Relaxed structures from a DFT study of Pt on La's site in LaAlO3 (R-3c)

They can include metastable forms and reference structures, such as a clean host or a free molecule. Learned potentials proposed many of the starting structures, and made any amorphous part.

A periodic cell (Al40La39O120Pt, charge +2, atomic moments summing to 0.9 μB), relaxed in r2SCAN:
200
Lattice="-2.6844 -4.6495 13.1107 8.0532 7.7492 8.7405 -13.4219 1.5498 4.3702" pbc="T T T"
O -1.208 2.029 3.186
O -2.807 -0.001 3.274
Pt -0.797 0 3.278
O 1.433 2.605 3.389
Al -13.37 1.576 4.397
Al -8.072 1.561 4.393
Al -2.734 1.606 4.41
O -1.224 0.566 5.216
O -6.705 0.671 5.39
O -7.846 3.11 5.442
O -3.982 0.865 5.542
La -5.389 3.119 5.474
O -2.437 3.075 5.453
La 0.024 3.096 5.46
O 2.964 3.137 5.511
O 1.409 0.941 5.608
O -9.451 0.959 5.657
Al 0.043 -0.027 6.532
Al -5.364 -0.009 6.559
Al -2.683 4.648 6.561
Al 2.691 4.666 6.573
O -1.386 -0.845 7.534
O -9.448 3.617 7.537
O -6.736 -0.881 7.564
O -5.522 1.542 7.644
O -0.247 1.555 7.586
O -4.014 3.744 7.571
O 1.365 3.741 7.581
La 5.352 6.207 7.588
O -4.051 -0.693 7.73
O -12.196 1.548 7.657
La -7.994 1.542 7.652
La -2.717 1.55 7.722
O -6.715 3.973 7.708
O -1.336 4.008 7.721
O -9.455 -0.526 7.76
O 4.055 4.047 7.76
Al -8.078 -1.532 8.744
Al -2.697 -1.547 8.748
Al -5.371 3.099 8.741
Al -0.015 3.096 8.722
Al -10.762 3.248 8.831
O -9.472 2.118 9.632
O -1.342 -2.411 9.747
La -10.794 -0.013 9.835
O -2.52 0.014 9.822
La -0.013 -0.013 9.835
O -4.057 2.208 9.78
O 1.309 2.186 9.754
La 2.66 4.63 9.82
La -8.005 4.662 9.848
O -5.193 4.658 9.821
La -2.685 4.651 9.834
O 0.203 4.65 9.818
O -1.359 6.859 9.779
O 4.062 6.859 9.758
O -4.028 -2.222 9.929
O -7.848 -0.017 9.851
La -5.371 -0.014 9.852
O -6.744 2.439 9.886
O -1.371 2.444 9.885
O 1.337 7.109 9.928
O -13.177 -0.116 9.979
O 6.833 7.178 10.078
Al -8.077 1.538 10.901
Al -2.693 1.549 10.937
Al 2.673 1.538 10.927
Al 5.321 6.134 10.892
Al -5.369 6.206 10.945
Al -0.004 6.186 10.923
O 1.351 0.64 11.948
O -9.405 0.668 11.937
O -6.695 5.287 11.946
O -1.309 5.264 11.926
O -5.568 -1.554 12.024
O -0.199 -1.569 12.043
O -10.95 -1.539 12
La -8.084 -1.541 12.003
La -2.692 -1.549 12.024
O -4.016 0.645 11.97
O -8.287 3.112 11.959
La -5.379 3.094 12.019
O -2.887 3.09 12.016
La -0.012 3.081 12.012
O 2.493 3.096 12.01
O 4.094 5.293 11.974
La -2.679 7.751 11.976
La 2.607 7.759 12.016
O -4.059 -3.803 12.131
O -12.093 0.921 12.144
O -6.709 0.909 12.087
O -1.328 0.892 12.071
La -10.745 3.094 12.057
O -4 5.548 12.077
O 1.385 5.55 12.07
O -5.601 7.741 12.087
O -0.191 7.731 12.072
Al -10.751 0.002 13.114
Al -5.383 0.008 13.117
Al -0.006 0.002 13.115
Al -2.673 4.628 13.095
Al 2.689 4.638 13.109
Al -8.051 4.653 13.108
La -5.384 -3.045 14.137
O -2.43 -2.989 14.062
O -9.414 -0.906 14.12
O -6.75 3.722 14.109
O -1.363 3.718 14.121
O 3.992 3.746 14.149
O -3.946 8.366 14.06
La -10.749 -3.088 14.192
O -7.849 -3.109 14.214
O -4.082 -0.913 14.186
O -10.537 1.546 14.214
La -8.062 1.541 14.186
La -2.695 1.545 14.197
La 2.679 1.537 14.206
O -5.191 1.551 14.213
O 0.205 1.558 14.195
O -7.788 6.209 14.234
La -5.334 6.203 14.207
O -2.417 6.156 14.159
La 0.041 6.17 14.188
O 2.867 6.202 14.194
O -12.085 -0.664 14.293
O -6.741 -0.654 14.266
O -1.375 -0.589 14.279
O -9.415 4.002 14.267
O -4.053 4.002 14.267
O 1.319 4.004 14.264
La 5.352 6.14 14.271
Al -2.706 7.596 15.206
Al -13.427 -1.554 15.293
Al -8.059 -1.551 15.289
Al -2.636 -1.565 15.288
Al -5.39 3.117 15.285
Al -0.011 3.102 15.282
O -14.774 -2.469 16.26
O -9.377 -2.464 16.314
O -6.717 2.207 16.322
O -1.348 2.192 16.315
O -3.938 6.695 16.279
O -6.656 -2.202 16.447
La -10.761 -0.006 16.392
O -8.254 -0.013 16.391
O -2.949 -0.03 16.406
La -5.398 0.076 16.372
La -0.004 0.054 16.38
La -8.086 4.573 16.403
La -2.693 4.589 16.399
La 2.661 4.645 16.4
O 5.175 4.643 16.389
O -5.638 4.683 16.36
O -0.219 4.681 16.366
O -12.084 -2.236 16.469
O -9.392 2.436 16.461
O -4.04 2.454 16.466
O 1.344 2.454 16.453
O -6.574 7.274 16.485
Al -8.07 1.533 17.488
Al -2.702 1.531 17.492
Al 2.675 1.554 17.481
Al -5.323 6.211 17.489
O -6.731 0.632 18.503
O -1.361 0.635 18.506
O -12.107 0.652 18.522
O -4.061 5.232 18.494
O 1.327 5.307 18.49
La -13.467 -1.543 18.571
O -7.876 3.086 18.573
La -5.377 3.1 18.587
O -2.482 3.078 18.584
La -0.011 3.113 18.578
O 2.875 3.109 18.564
O -1.37 5.541 18.631
O -6.77 5.551 18.587
O -9.42 0.889 18.654
O -4.058 0.907 18.654
O 1.325 0.938 18.665
Al -10.763 -0.022 19.663
Al -8.068 4.633 19.663
Al -2.697 4.64 19.663
Al 2.675 4.644 19.662
O -9.394 3.73 20.688
O -4.015 3.744 20.698
O 1.335 3.76 20.68
O -10.952 1.509 20.793
La -8.066 1.547 20.764
O -5.581 1.548 20.773
La -2.705 1.551 20.754
O -0.214 1.558 20.775
O -6.703 3.995 20.81
O -1.34 4.01 20.839
La -5.387 6.197 20.76
Al -5.377 3.103 21.847
Al -0.006 3.106 21.851
O -9.418 2.218 22.898
La -8.055 4.656 22.943
O -5.179 4.652 22.933
O -6.741 2.469 23.026

A periodic cell (Al16La15O48Pt, charge +1), relaxed in r2SCAN with forces of up to 0.13 eV/Å left:
80
Lattice="-5.3688 3.0997 8.7405 -5.3688 -3.0997 -8.7405 0 -6.1993 8.7405" pbc="T T T"
Pt -5.372 -3.09 -4.707
O -5.048 -4.55 -3.359
O -6.799 -2.634 -3.358
O -4.268 -2.082 -3.361
Al -5.373 -3.092 -2.021
La -5.361 -6.256 -1.081
O -6.594 -4.085 -1.098
O -3.906 -3.65 -1.095
La -8.121 -1.522 -1.081
O -5.62 -1.544 -1.092
La -2.638 -1.493 -1.08
Al -2.679 -4.631 0
O -5.184 -7.668 0.913
O -9.432 -0.957 0.916
O -1.498 -0.636 0.918
O -4.144 -5.224 1.049
O -7.842 -3.084 1.044
O -4.134 -0.955 1.047
La -5.376 -3.09 1.137
O -6.839 -5.612 1.181
O -2.455 -3.097 1.179
O -6.819 -0.562 1.184
Al -5.331 -6.273 2.164
Al -8.152 -1.538 2.165
Al -2.637 -1.462 2.166
O -3.844 -6.738 3.188
La -2.71 -4.658 3.231
La -8.059 -4.615 3.228
O -9.301 -2.595 3.185
La -5.351 0.001 3.23
O -2.979 0.053 3.194
O -6.395 -7.427 3.303
O -5.547 -4.681 3.294
O -3.913 -2.451 3.287
O -6.664 -2.152 3.291
O -1.107 -1.802 3.308
O -8.622 -0.045 3.308
Al -2.716 -7.715 4.303
Al -10.709 -3.081 4.303
Al -2.697 1.524 4.304
Al -5.373 -3.092 4.362
O -7.828 -6.234 5.393
O -2.535 -6.196 5.426
O -9.483 -3.992 5.429
O -1.423 -3.635 5.396
O -6.874 0.604 5.396
O -4.098 0.922 5.435
La -5.39 -6.087 5.464
O -4.097 -3.971 5.459
O -6.771 -3.757 5.464
La -7.96 -1.588 5.464
La -2.776 -1.605 5.461
O -5.248 -1.543 5.455
Al -8.058 -4.648 6.531
Al -2.686 -4.637 6.53
Al -5.38 0.009 6.531
O -9.33 -5.569 7.552
O -3.965 -5.574 7.609
O -1.256 -5.278 7.557
O -8.23 -3.079 7.616
O -6.63 -0.897 7.646
O -3.934 -0.631 7.613
O -5.54 1.564 7.561
O -6.655 -5.28 7.652
La -5.372 -3.092 7.691
O -2.845 -3.108 7.652
Al -5.389 -6.188 8.74
Al -0.005 -6.19 8.733
Al -2.685 -1.557 8.74
La -8.109 -4.661 9.814
La -2.651 -4.679 9.815
O -5.158 -4.632 9.801
O -6.818 -2.503 9.805
O -4.141 -2.132 9.807
La -5.361 0.059 9.812
Al -5.375 -3.091 10.888
O -6.616 -4.092 11.979
O -3.892 -3.669 11.981
O -5.618 -1.523 11.985
La -5.376 -3.094 14.186

A periodic cell (Al16La15O48Pt, charge +1), relaxed in r2SCAN with forces of up to 0.13 eV/Å left:
80
Lattice="-5.3688 3.0997 8.7405 -5.3688 -3.0997 -8.7405 0 -6.1993 8.7405" pbc="T T T"
Pt -5.375 -2.361 -5.727
Al -5.37 -6.185 -4.379
Al -2.708 -1.581 -4.336
O -6.384 -2.421 -3.727
O -5.188 -4.773 -3.164
O -3.828 -2.324 -3.044
Al -5.325 -3.124 -2.267
O -6.843 -3.82 -1.317
La -5.358 -6.187 -1.165
La -8.052 -1.565 -1.066
La -2.701 -1.578 -1.1
O -5.528 -1.525 -1.146
O -4.143 -3.843 -0.91
Al -8.05 -4.632 -0.026
Al -10.705 -0.036 0.02
O -9.28 -0.913 0.845
O -6.578 -5.469 0.874
O -3.902 -0.779 0.946
O -2.456 -2.998 1.048
O -7.845 -3.118 1.102
La -5.372 -3.04 1.06
O -5.048 -7.776 1.193
O -6.645 -0.696 1.237
O -3.886 -5.344 1.291
O -1.096 -0.565 1.547
Al -5.365 -6.022 2.118
Al -8.147 -1.543 2.183
Al -2.633 -1.52 2.252
O -6.803 -7.131 2.992
O -9.442 -2.518 3.138
O -4.142 -2.398 3.095
O -8.606 0.039 3.206
La -8.114 -4.602 3.278
O -5.611 -4.628 3.263
La -2.628 -4.599 3.299
La -5.341 -0.025 3.275
O -2.972 -0.044 3.335
O -6.826 -2.159 3.432
O -4.274 -6.962 3.519
O -1.506 -2.432 3.455
Al -2.695 1.497 4.347
Al -5.379 -3.076 4.361
O -6.598 0.697 5.247
O -9.309 -3.974 5.335
O -3.942 -3.934 5.304
O -7.828 -6.252 5.425
La -8.101 -1.551 5.438
La -2.643 -1.554 5.424
O -2.538 -6.215 5.463
O -5.158 -1.554 5.468
La -5.382 -6.134 5.552
O -1.235 -3.907 5.615
O -6.628 -3.817 5.586
O -3.874 0.819 5.655
Al -8.05 -4.651 6.543
Al -2.678 -4.648 6.554
Al -5.369 -0.014 6.555
O -9.489 -5.461 7.522
O -4.102 -5.425 7.535
O -6.824 -0.83 7.462
O -2.827 -3.075 7.615
La -5.362 -3.033 7.624
O -6.781 -5.384 7.743
O -8.214 -3.104 7.659
O -5.603 1.545 7.666
O -4.149 -0.727 7.824
O -1.426 -5.394 7.876
Al -5.368 -6.183 8.731
Al -8.039 -1.526 8.738
O -6.608 -2.334 9.693
La -2.771 -4.65 9.763
La -7.952 -4.644 9.774
O -5.254 -4.634 9.824
La -5.357 0.026 9.871
O -3.915 -2.302 9.965
Al -5.373 -3.099 10.923
O -6.884 -3.957 11.854
O -5.528 -1.606 12.04
O -4.105 -3.845 12.15
La -5.367 -3.1 14.195

A periodic cell (Al40La39O120Pt, charge +1), relaxed in r2SCAN:
200
Lattice="-2.6844 -4.6495 13.1107 8.0532 7.7492 8.7405 -13.4219 1.5498 4.3702" pbc="T T T"
Pt -0.008 0.731 3.015
O -3.014 -0.028 3.322
O 1.102 2.341 3.507
Al -2.701 1.5 4.344
Al -8.049 1.559 4.368
O -1.037 0.659 5.004
O -6.622 0.742 5.341
O -2.448 3.056 5.424
O 2.838 3.113 5.414
La -5.376 3.105 5.455
O -3.875 0.832 5.646
O -9.352 0.895 5.633
La -0.018 3.133 5.557
Al 0.031 -0.015 6.476
Al 2.667 4.656 6.542
Al -5.35 -0.007 6.553
O -1.476 -0.746 7.438
O -6.802 -0.822 7.505
O -9.553 3.775 7.486
O -4.096 3.799 7.503
O 1.279 3.821 7.537
La -8 1.533 7.636
O -11.315 1.58 7.583
O -5.53 1.552 7.647
O -0.229 1.574 7.576
La 5.311 6.181 7.597
La -2.718 1.563 7.702
O 3.962 3.952 7.738
O -4.142 -0.733 7.809
O -9.495 -0.594 7.797
O -6.803 3.935 7.763
O -1.414 3.954 7.766
Al -8.076 -1.528 8.734
Al -2.697 -1.538 8.707
Al -5.379 3.111 8.737
Al -0.018 3.109 8.742
Al -10.776 3.07 8.77
O -9.335 2.211 9.608
O -1.268 -2.339 9.676
O -3.978 2.276 9.717
O 1.377 2.255 9.7
O -1.29 6.922 9.719
O 4.155 6.958 9.679
La -10.819 0.003 9.804
O -7.856 -0.011 9.846
La -5.386 0.003 9.84
O -2.531 0.003 9.836
La -0.002 0.008 9.813
La -8.064 4.642 9.824
O -5.195 4.664 9.812
La -2.698 4.666 9.835
O 0.159 4.652 9.832
La 2.682 4.66 9.826
O -13.24 -0.103 9.937
O -6.663 2.398 9.946
O -1.298 2.387 9.944
O 1.409 7.03 9.946
O -3.947 -2.282 9.979
O -3.995 7.066 9.978
O -11.912 2.383 10.075
O 6.938 7.201 10.289
Al -5.382 -3.094 10.924
Al -8.077 1.545 10.905
Al -2.7 1.567 10.931
Al 2.672 1.564 10.923
Al -5.393 6.204 10.938
Al -0.008 6.198 10.923
Al 5.399 6.232 10.986
O 3.925 5.336 11.842
La -2.689 -1.51 11.942
O -9.49 0.721 11.868
O -4.105 0.722 11.888
O 1.267 0.708 11.881
O -6.786 5.321 11.859
O -1.417 5.364 11.889
O -10.921 -1.545 12.014
La -8.093 -1.524 11.996
O -5.566 -1.535 11.995
O -0.19 -1.541 12.018
La -10.744 3.1 12.043
O -8.264 3.103 11.99
La -5.392 3.116 12.012
O -2.875 3.113 12.014
La -0.008 3.111 12.011
O 2.48 3.092 12.025
La -2.671 7.736 11.997
La 2.644 7.733 12.012
O -0.172 7.752 12.037
O -6.793 0.857 12.143
O -4.103 5.513 12.143
O 1.26 5.489 12.137
O -5.652 7.752 12.069
O -4.111 -3.804 12.245
O -12.193 0.842 12.182
O -1.426 0.844 12.152
Al -10.756 0.01 13.099
Al -5.382 0.008 13.098
Al -0.002 0.012 13.108
Al -8.054 4.672 13.096
Al -2.699 4.669 13.108
Al 2.675 4.658 13.101
Al -5.346 9.271 13.129
O -3.92 8.38 13.94
O -3.952 -0.856 14.031
La -5.472 -3.111 14.143
O -9.338 -0.818 14.072
O -6.681 3.806 14.08
O -1.296 3.794 14.068
O 4.079 3.816 14.075
La 5.412 6.189 14.146
O -7.832 6.295 14.137
La -10.753 -3.079 14.194
O -7.917 -3.09 14.196
O -5.199 1.548 14.203
O -10.562 1.572 14.19
La -8.066 1.561 14.186
La -2.698 1.622 14.186
O 0.185 1.562 14.198
La 2.687 1.565 14.184
O -2.473 6.193 14.21
La -0.019 6.206 14.204
O 2.868 6.216 14.185
O -2.368 -3.132 14.302
O -12.008 -0.707 14.339
O -6.651 -0.707 14.321
O -3.984 3.947 14.314
O -9.348 3.995 14.319
O 1.392 3.964 14.327
La -5.365 6.236 14.254
O -1.26 -0.696 14.368
Al -2.7 -1.391 15.237
Al -13.433 -1.534 15.28
Al -8.067 -1.54 15.29
Al -5.383 3.109 15.292
Al -0.011 3.119 15.287
Al -2.778 7.757 15.287
O -4.117 -2.5 16.108
O -4.064 6.775 16.25
O -9.465 -2.377 16.261
O -14.877 -2.34 16.259
O -6.774 2.231 16.264
O -1.402 2.241 16.263
O 3.948 2.265 16.263
La -10.735 0.022 16.37
O -8.231 0.003 16.386
O -2.919 -0.005 16.393
La -5.433 0.064 16.392
La 0.034 0.076 16.398
O -5.563 4.611 16.402
La -8.051 4.667 16.389
La -2.721 4.662 16.392
O -0.215 4.682 16.367
La 2.681 4.668 16.371
O 5.195 4.654 16.388
O -12.149 -2.265 16.495
O -6.758 -2.238 16.512
O -9.468 2.387 16.495
O -4.089 2.392 16.5
O 1.269 2.407 16.51
O -6.868 6.899 16.54
Al -8.072 1.555 17.482
Al -2.703 1.555 17.483
Al 2.681 1.565 17.478
Al -5.385 6.221 17.468
O -12.018 0.719 18.441
O -6.66 0.686 18.448
O -1.304 0.706 18.449
O 1.404 5.354 18.421
La -13.333 -1.561 18.526
O -3.98 5.319 18.453
O -10.574 -1.534 18.558
O -7.898 3.09 18.571
La -5.38 3.133 18.569
O -2.514 3.092 18.58
La -0.023 3.131 18.564
O 2.864 3.102 18.593
O -9.341 0.842 18.695
O -3.986 0.85 18.7
O 1.375 0.852 18.666
O -6.65 5.445 18.71
O -1.293 5.494 18.681
Al -10.752 0.004 19.653
Al -5.378 0.006 19.666
Al -8.062 4.65 19.662
Al -2.701 4.653 19.661
O -4.102 3.81 20.648
O 1.257 3.836 20.623
La -5.38 6.201 20.732
O -10.935 1.543 20.758
O -5.567 1.546 20.778
La -8.065 1.56 20.759
La -2.702 1.576 20.763
O -0.173 1.56 20.751
O -6.8 3.925 20.89
O -1.421 3.944 20.873
Al -0.015 3.109 21.837
Al -5.389 3.109 21.854
O -9.354 2.26 22.821
La -8.059 4.657 22.934
O -5.223 4.661 22.949

A periodic cell (Al16La15O48Pt, charge +3), relaxed in r2SCAN with forces of up to 0.15 eV/Å left:
80
Lattice="-5.3688 3.0997 8.7405 -5.3688 -3.0997 -8.7405 0 -6.1993 8.7405" pbc="T T T"
Pt -5.265 -2.516 -5.818
Al -2.709 -1.582 -4.317
O -5.852 -3.398 -4.054
O -6.588 -2.288 -3.343
O -3.887 -2.178 -2.979
Al -5.27 -2.994 -2.057
O -6.68 -4.024 -1.367
La -5.335 -6.261 -1.052
O -4.084 -4.04 -1.149
La -8.051 -1.585 -1.06
La -2.662 -1.533 -1.058
O -5.474 -1.622 -0.924
Al -10.679 -0.062 0.01
Al -5.348 -0.011 0.028
O -9.235 -0.886 0.849
O -6.634 -5.487 1
O -7.833 -3.107 1.028
O -2.548 -2.991 0.971
La -5.348 -3.072 1.141
O -3.869 -0.714 1.051
O -5.059 -7.772 1.162
O -3.958 -5.315 1.264
O -6.622 -0.69 1.297
O -1.051 -0.63 1.541
Al -5.369 -6.098 2.168
Al -8.126 -1.581 2.181
Al -2.619 -1.55 2.276
O -6.738 -7.289 3.043
O -9.481 -2.56 3.123
O -4.122 -2.459 3.127
La -2.66 -4.663 3.268
La -8.094 -4.62 3.262
O -8.558 -0.061 3.263
La -5.335 -0.046 3.287
O -5.565 -4.727 3.363
O -1.472 -2.562 3.386
O -6.825 -2.287 3.393
O -4.23 -7.056 3.481
O -2.913 -0.139 3.465
Al -2.756 1.501 4.322
Al -5.38 -3.111 4.382
O -7.899 -6.175 5.319
O -6.656 0.695 5.329
O -2.493 -6.129 5.393
O -3.945 -3.901 5.376
O -9.35 -3.689 5.44
O -5.239 -1.535 5.42
La -5.354 -6.098 5.546
La -7.97 -1.557 5.475
La -2.729 -1.612 5.451
O -6.642 -3.803 5.616
O -3.966 0.891 5.636
O -1.196 -3.705 5.671
Al -8.045 -4.653 6.563
Al -2.655 -4.642 6.574
Al -5.358 -0.027 6.566
O -9.478 -5.503 7.482
O -4.066 -5.517 7.529
O -6.746 -0.901 7.516
O -6.768 -5.513 7.693
O -2.816 -3.154 7.712
La -5.353 -3.076 7.668
O -4.053 -0.766 7.726
O -5.569 1.489 7.723
O -1.388 -5.437 7.836
O -8.123 -3.2 7.773
Al -8.024 -1.572 8.745
Al -2.664 -1.575 8.727
O -5.277 -4.596 9.734
La -7.921 -4.709 9.795
La -2.754 -4.658 9.791
O -6.645 -2.291 9.816
La -5.37 -0.008 9.822
O -3.966 -2.247 9.968
Al -5.375 -3.142 10.924
O -6.843 -4.055 11.864
O -4.072 -3.947 12.033
O -5.487 -1.767 12.166
Al -5.391 -0.19 12.993
La -5.367 -3.182 14.215

A periodic cell (Al40La39O120Pt, charge -1), relaxed in r2SCAN:
200
Lattice="-2.6844 -4.6495 13.1107 8.0532 7.7492 8.7405 -13.4219 1.5498 4.3702" pbc="T T T"
La -5.374 0.025 3.272
O -2.913 0.017 3.284
O 1.435 2.523 3.268
Al -2.663 1.559 4.348
Al -8.086 1.566 4.379
La -2.648 -1.459 5.406
O -4.145 0.94 5.448
La -5.356 3.108 5.443
O -2.609 3.149 5.443
La -0.045 3.054 5.394
O 2.882 3.152 5.419
O -6.839 0.666 5.51
O -9.559 0.994 5.489
O -1.489 0.763 5.591
O 1.311 1.052 5.623
Al -5.366 0.006 6.548
Al -0.003 0.057 6.519
Al 2.673 4.653 6.548
O -1.233 -0.977 7.598
O -9.253 -0.605 7.591
O -3.919 -0.648 7.59
Pt -13.048 0.898 7.645
La -8.021 1.575 7.647
La -2.693 1.575 7.635
O -9.344 3.67 7.616
O 1.423 3.71 7.634
O -6.651 3.985 7.626
O -1.271 3.976 7.617
O 4.108 4.005 7.634
La 5.364 6.209 7.648
O -6.594 -0.922 7.666
O -11.042 1.515 7.737
O -5.51 1.541 7.676
O -3.965 3.756 7.651
O 2.518 6.181 7.675
O -0.164 1.501 7.751
Al -8.047 -1.536 8.738
Al -2.688 -1.541 8.718
Al -5.376 3.117 8.74
Al -0.006 3.105 8.735
Al -10.799 3.119 8.759
O -13.27 0.161 9.632
O 6.478 7.139 9.668
O -4.141 -2.13 9.809
La -10.728 0.005 9.842
O -7.91 0.022 9.808
La -5.371 0.018 9.828
O -2.526 0.048 9.762
La -0.008 0.007 9.82
O -9.483 2.197 9.824
O -6.797 2.48 9.835
La -8.065 4.657 9.83
O -5.25 4.689 9.796
La -2.696 4.653 9.829
O 0.147 4.694 9.776
La 2.683 4.654 9.828
O 1.211 7.165 9.823
O -1.451 -2.431 9.881
O -4.118 2.24 9.86
O 1.25 2.232 9.874
O -1.432 2.516 9.863
O 3.87 6.833 9.879
O -1.466 6.869 9.89
Al -5.374 -3.088 10.923
Al -8.062 1.555 10.918
Al -2.688 1.564 10.918
Al 2.67 1.552 10.92
Al -5.374 6.209 10.925
Al -0.006 6.204 10.919
Al 5.374 6.263 10.904
O -3.912 -3.759 11.907
O -12.011 0.835 11.95
La -8.043 -1.552 12.027
La -2.701 -1.535 12.017
O -9.319 0.627 12.01
O -3.957 0.631 11.98
O 1.416 0.627 12.013
O -6.636 0.896 11.99
O -1.266 0.884 11.982
La -10.753 3.104 12.011
O -8.21 3.091 12.03
La -5.371 3.104 12.016
La 0.001 3.096 12.011
O 2.553 3.089 12.044
O -1.24 5.242 12.001
O -6.628 5.283 12.021
O 4.173 5.27 12.044
O -3.933 5.521 11.958
O 1.451 5.55 11.965
La -2.688 7.751 11.982
La -13.427 -1.557 12.055
O -10.866 -1.584 12.067
O -5.514 -1.567 12.055
O -0.152 -1.572 12.057
O -2.843 3.073 12.069
O -5.461 7.719 12.082
O -0.173 7.718 12.078
Al -2.743 -4.618 13.142
Al -10.748 0 13.105
Al -5.378 0.014 13.104
Al -0.01 0 13.111
Al -8.061 4.658 13.111
Al -2.686 4.656 13.102
Al 2.7 4.664 13.107
O -2.614 -2.983 14.07
O -5.226 1.603 14.145
O -2.53 6.286 14.084
La -10.743 -3.083 14.206
O -7.918 -3.064 14.164
O -9.493 -0.868 14.237
O -4.113 -0.817 14.215
O -12.183 -0.619 14.204
O -6.809 -0.597 14.21
O -1.431 -0.609 14.205
La -2.696 1.526 14.198
O -10.622 1.58 14.154
La -8.065 1.556 14.198
O 0.133 1.586 14.162
La 2.674 1.558 14.205
O -6.803 3.764 14.213
O -1.432 3.785 14.236
O 3.916 3.759 14.246
O -9.481 4.023 14.21
O 1.247 4.04 14.181
O -4.12 4.066 14.22
O -7.904 6.214 14.206
La -5.386 6.197 14.193
La 0.016 6.203 14.189
O 2.814 6.231 14.165
La -5.319 -3.086 14.267
O -4.246 8.475 14.397
Al -2.71 -1.572 15.312
Al -13.435 -1.546 15.32
Al -8.067 -1.541 15.296
Al -5.386 3.104 15.291
Al 0.013 3.107 15.284
Al -2.66 7.697 15.304
O -11.994 -2.215 16.343
O 1.442 2.44 16.332
O -6.533 7.223 16.295
O -14.661 -2.506 16.436
O -9.337 -2.483 16.376
O -4.048 -2.299 16.384
O -6.673 -2.196 16.371
La -10.758 -0.007 16.399
O -8.229 -0.017 16.428
La -5.361 -0.019 16.381
O -2.817 0.022 16.397
La -0.018 0.011 16.39
O -6.65 2.164 16.358
O -1.25 2.196 16.394
O -9.328 2.433 16.355
O -3.963 2.435 16.363
La -2.623 4.547 16.384
La -8.092 4.63 16.379
O -5.592 4.618 16.436
O -0.111 4.644 16.41
O 5.216 4.613 16.44
La 2.693 4.662 16.379
O -3.765 6.522 16.387
Al -2.692 1.541 17.485
Al -8.063 1.557 17.474
Al 2.677 1.558 17.477
Al -5.339 6.152 17.471
O -10.582 -1.513 18.529
O -2.564 3.125 18.545
O 2.812 3.146 18.511
O -7.905 3.156 18.515
O -1.457 5.591 18.549
O -6.82 5.673 18.548
La -13.528 -1.537 18.626
O -12.174 0.671 18.602
O -6.812 0.7 18.608
O -1.443 0.662 18.599
O -4.124 0.93 18.574
O -9.491 0.955 18.591
O 1.242 0.96 18.574
La -5.383 3.083 18.573
La 0.008 3.107 18.584
O 1.229 5.32 18.624
O -4.179 5.33 18.686
Al -10.76 -0.004 19.662
Al -5.38 0.008 19.665
Al -8.056 4.676 19.652
Al -2.692 4.652 19.674
O -6.606 3.999 20.689
O -1.235 3.998 20.703
O -10.897 1.514 20.81
La -8.065 1.548 20.753
O -5.511 1.536 20.788
La -2.687 1.535 20.75
O -9.299 3.703 20.751
O -3.92 3.709 20.784
O 1.439 3.712 20.76
Al -5.375 3.103 21.843
Al -0.006 3.108 21.852
O -6.819 2.492 22.923
La -8.071 4.659 22.95
O -5.252 4.685 22.904
O -9.495 2.239 22.993

A periodic cell (Al16La15O48Pt, charge -1), relaxed in r2SCAN with forces of up to 0.13 eV/Å left:
80
Lattice="-5.3688 3.0997 8.7405 -5.3688 -3.0997 -8.7405 0 -6.1993 8.7405" pbc="T T T"
Pt -5.043 -2.537 -5.463
Al -5.375 -6.156 -4.393
O -5.242 -4.605 -3.326
O -6.79 -2.321 -3.148
O -3.956 -2.098 -3.029
Al -5.362 -3.093 -2.202
La -5.376 -6.185 -1.143
O -6.684 -4.056 -1.142
O -4.016 -3.865 -1.075
La -8.062 -1.571 -1.096
La -2.671 -1.553 -1.049
O -5.527 -1.628 -0.942
Al -5.363 -9.292 0.011
Al -2.691 -4.659 0.01
Al -5.369 0.002 0.01
O -5.206 -7.575 0.835
O -7.873 -3.043 1.024
O -2.542 -3.036 0.995
O -9.351 -0.844 0.957
O -6.805 -5.492 1.143
La -5.372 -3.08 1.082
O -4.033 -0.793 1.102
O -1.367 -0.644 1.131
O -4.064 -5.229 1.221
O -6.725 -0.585 1.25
Al -5.399 -6.174 2.122
Al -8.114 -1.551 2.185
Al -2.641 -1.534 2.203
O -9.386 -2.568 3.149
O -6.592 -7.342 3.159
O -4.058 -2.514 3.153
O -4.024 -6.973 3.274
La -8.104 -4.629 3.258
La -2.653 -4.602 3.277
O -1.389 -2.41 3.274
O -6.737 -2.234 3.337
La -5.322 -0.031 3.291
O -5.585 -4.759 3.381
O -8.43 -0.084 3.391
O -2.895 -0.117 3.402
Al -5.38 -3.11 4.383
Al -8.013 1.535 4.426
Al -2.653 1.494 4.365
O -7.879 -6.117 5.297
O -2.492 -6.136 5.328
O -4.044 -3.951 5.434
O -5.155 -1.512 5.393
La -2.608 -1.523 5.443
O -6.721 0.657 5.408
La -5.378 -6.239 5.478
O -9.407 -3.889 5.45
La -8.123 -1.548 5.465
O -4.064 0.958 5.525
O -6.723 -3.698 5.581
O -1.357 -3.72 5.555
Al -8.048 -4.651 6.538
Al -2.687 -4.662 6.539
Al -5.361 -0.018 6.542
O -9.38 -5.602 7.492
O -4.014 -5.607 7.535
O -6.704 -5.417 7.643
O -1.334 -5.412 7.621
La -5.355 -3.085 7.648
O -6.689 -0.958 7.558
O -3.989 -0.714 7.645
O -2.849 -3.175 7.733
O -5.537 1.482 7.691
O -8.21 -3.183 7.756
Al -2.702 -1.555 8.748
O -5.208 -4.574 9.708
La -8.079 -4.68 9.811
La -2.649 -4.707 9.825
La -5.38 0.077 9.849
O -6.767 -2.378 9.857
O -4.098 -2.12 9.898
Al -5.37 -3.117 10.907
O -6.696 -4.12 11.907
O -3.932 -3.855 11.951
O -5.514 -1.674 12.138
La -5.346 -3.096 14.204
